At the DFT (LDA) level, ordered Hf<sub>0.5</sub>Zr<sub>0.5</sub>O<sub>2</sub> in I4<sub>1</sub>/a shows a volume of 10.6 Å³/atom.
At the DFT-r2SCAN level, phi-AgIn<sub>2</sub> shows a volume of 22.4 Å³/atom. Measurements on it find a volume of 22.17 Å³/atom (diffraction).
At the DFT-r2SCAN level, MnTlSn in I4mm (remark: doubtful: it relaxed to a cell whose proportions differ from the given one's by over 8%) shows a volume of 24.0 Å³/atom.
At the optB86b-vdW level, ordered In<sub>0.4</sub>Al<sub>0.6</sub>As<sub>0.4</sub>Sb<sub>0.6</sub> in R3m shows a volume of 29.4 Å³/atom.
At the OFR2 level, V<sub>7</sub>Ge in Pm-3 shows a volume of 13.2 Å³/atom.
According to PET-MAD-S 1.6 (machine-learned potential), Cd<sub>2</sub>InN in P6<sub>3</sub>/mmc has a volume of 18.5 Å³/atom.
According to Stillinger-Weber (force field), zinc blende HgTe (+1.5% (110) biaxial strain) has a volume of 34.2 Å³/atom. Measurements on unstrained HgTe (F-43m) find a volume of 33.85 Å³/atom (diffraction).
At the GFN1-xTB (tight binding) level, SiGe in P-6m2 shows a volume of 23.0 Å³/atom.
At the r2SCAN+SOC level, HfTa<sub>5</sub>N<sub>6</sub> in P-6m2 shows a volume of 10.7 Å³/atom.
At the DFT-r2SCAN level, BaCa<sub>8</sub>As<sub>5</sub>P in P1 shows a volume of 29.7 Å³/atom.
At the r2SCAN+rVV10 level, CaSnO<sub>3</sub> in C2/m shows a volume of 13.5 Å³/atom. In the lab, CaSnO3 (Pm-3m) shows a volume of 10.97 Å³/atom (diffraction).
At the BEEF-vdW level, Sr<sub>2</sub>Pd<sub>3</sub>O<sub>5</sub> in Cmmm shows a volume of 15.0 Å³/atom.
At the DFT-HSE06 level, SrLaAu<sub>2</sub>P<sub>2</sub> in P-3m1 (-1.2% [11-20] uniaxial strain) shows a volume of 22.6 Å³/atom.
At the DFT (LDA) level, SiO<sub>2</sub> in C222<sub>1</sub> shows a volume of 14.6 Å³/atom. When SiO2 (C2221) is measured, the volume is 15.08 Å³/atom (diffraction).
According to HISS, TiGe in P-6m2 has a volume of 21.8 Å³/atom.
At the DFT (LDA) level, HfTa<sub>2</sub>Nb<sub>2</sub> in C2/m shows a volume of 17.7 Å³/atom.